Computed values

Task: estimate the HSE result for hemusite (Cu6SnMoS8) (under 8 GPa pressure).
Answer: cell volume per atom 18.1 Å^3/atom

Task: estimate the MACE-MPA-0 (machine-learned potential) result for tetragonal Y2SeO6 (space group I-42m).
Answer: cell volume per atom 14.1 Å^3/atom

Task: estimate the GFN1-xTB (tight binding) result for rhombohedral tungsten disulphide (space group R-3m).
Answer: cell volume per atom 16.5 Å^3/atom
When WS2 (R3m) is measured, the volume is 17.74 Å³/atom (diffraction).

Q: What does GGA-PBEsol give for monoclinic Pd2PtC2 (space group C2) (under biaxial strain of -1.5% in the (010) plane)?
A: The cell volume per atom is 12.1 Å^3/atom.

Q: What does MACE-MPA-0 (machine-learned potential) give for orthorhombic Ti5Cu6Al (space group Immm)?
A: The cell volume per atom is 14.3 Å^3/atom.

Q: What does SevenNet-0 (machine-learned potential) give for CrTl (space group Fd-3m)?
A: The cell volume per atom is 21.8 Å^3/atom.

Task: estimate the SevenNet-l3i5 (machine-learned potential) result for δ-potassium hexafluoroaluminate (under biaxial strain of +2% in the (001) plane).
Answer: cell volume per atom 17.0 Å^3/atom

Task: estimate the PET-OMat-S (machine-learned potential) result for Sn4Ge5Si5 (space group R3m) (+2% biaxial strain in the (0001) plane).
Answer: cell volume per atom 26.8 Å^3/atom

Q: What does r²SCAN give for orthorhombic Ba2CuPd3Zn4 (space group C222)?
A: The cell volume per atom is 20.9 Å^3/atom.

Task: estimate the HSE result for trigonal FeCo9Pd2 (space group P3m1).
Answer: cell volume per atom 12.9 Å^3/atom

Task: estimate the GGA-PBEsol result for monoclinic Ta5W3N6 (space group C2/m).
Answer: cell volume per atom 11.3 Å^3/atom

Task: estimate the HSE result for CrAl3 (space group I4/mmm).
Answer: cell volume per atom 15.2 Å^3/atom

Q: What does MACE-MPA-0+D3(BJ) (machine-learned potential) give for tetragonal magnesium metatitanate (space group P4mm)?
A: The cell volume per atom is 12.6 Å^3/atom.
As measured, MgTiO3 (R-3) has a volume of 10.25 Å³/atom (diffraction).

Q: What does rVV10 give for monoclinic C14H14Cl2N2O4Pt (space group C2/c)?
A: The cell volume per atom is 10.7 Å^3/atom.
Experimentally, C14H14Cl2N2O4Pt (C2/c) has a volume of 10.99 Å³/atom (150 K, diffraction).

Q: What does DFT-LDA give for orthorhombic antimony selenoiodide (space group Pnma) (under biaxial strain of +2.25% in the (001) plane)?
A: The cell volume per atom is 30.2 Å^3/atom.
In the lab, unstrained SbSeI (Pnma) shows a volume of 31.15 Å³/atom (diffraction).

Q: What does GGA-PBEsol give for tetragonal Fe3Ni5 (space group P4/mmm)?
A: The cell volume per atom is 10.7 Å^3/atom.

Q: What does r²SCAN give for CuSbTe2 (space group Cmmm)?
A: The cell volume per atom is 25.5 Å^3/atom.

Task: estimate the GGA-PBEsol result for tetragonal Sn4HgSeTe4 (space group I4mm).
Answer: cell volume per atom 29.4 Å^3/atom

Task: estimate the WC result for tetragonal SrZn3Ga (space group I4mm) (under biaxial strain of +1.5% in the (110) plane).
Answer: cell volume per atom 19.2 Å^3/atom

Q: What does r2SCAN+rVV10 give for orthorhombic BTe (space group Fmm2)?
A: The cell volume per atom is 21.2 Å^3/atom.

Task: estimate the optB86b-vdW result for thiospinel FeNi2S4.
Answer: cell volume per atom 14.5 Å^3/atom
As measured, FeNi2S4 (Fd-3m) has a volume of 15.14 Å³/atom (diffraction).

Q: What does r²SCAN give for cubic Ba2HfNbO6 (space group Fm-3m)?
A: The cell volume per atom is 14.1 Å^3/atom.

Task: estimate the PET-OMat-S (machine-learned potential) result for cubic RbAgCu2H4 (space group F-43m).
Answer: cell volume per atom 13.2 Å^3/atom

Task: estimate the HSEsol result for Ag2LiSbSe4 (space group I-42m).
Answer: cell volume per atom 26.3 Å^3/atom

Task: estimate the SevenNet-0 (machine-learned potential) result for rhombohedral TiAlO3 (space group R-3).
Answer: cell volume per atom 9.7 Å^3/atom

Task: estimate the SCAN result for TaTi (space group P4/nmm) (+1.5% biaxial strain in the (100) plane).
Answer: cell volume per atom 17.5 Å^3/atom

Q: What does SevenNet-l3i5 (machine-learned potential) give for tetragonal Ir8Ni (space group I4/mmm) (under biaxial strain of -1% in the (110) plane)?
A: The cell volume per atom is 14.2 Å^3/atom.

Task: estimate the GGA-PBEsol result for cubic Ru13Sn3 (space group Pm-3m).
Answer: cell volume per atom 14.7 Å^3/atom

Q: What does GGA-PBEsol give for orthorhombic hafnia (space group Pbcn) (uniaxial strain ∥ [001]: +0.75%)?
A: The cell volume per atom is 12.2 Å^3/atom.
In experiments on unstrained HfO2 (P21/c), the volume is 11.53 Å³/atom (diffraction).

Q: What does r²SCAN give for monoclinic ScVTa2O8 (space group P2) (under biaxial strain of +3% in the (001) plane)?
A: The cell volume per atom is 11.7 Å^3/atom.

Task: estimate the r²SCAN result for rhombohedral Y3Si (space group R-3m).
Answer: cell volume per atom 30.4 Å^3/atom

Q: What does GGA-PBEsol give for tetragonal Au4Cu3 (space group I4/mmm)?
A: The cell volume per atom is 14.6 Å^3/atom.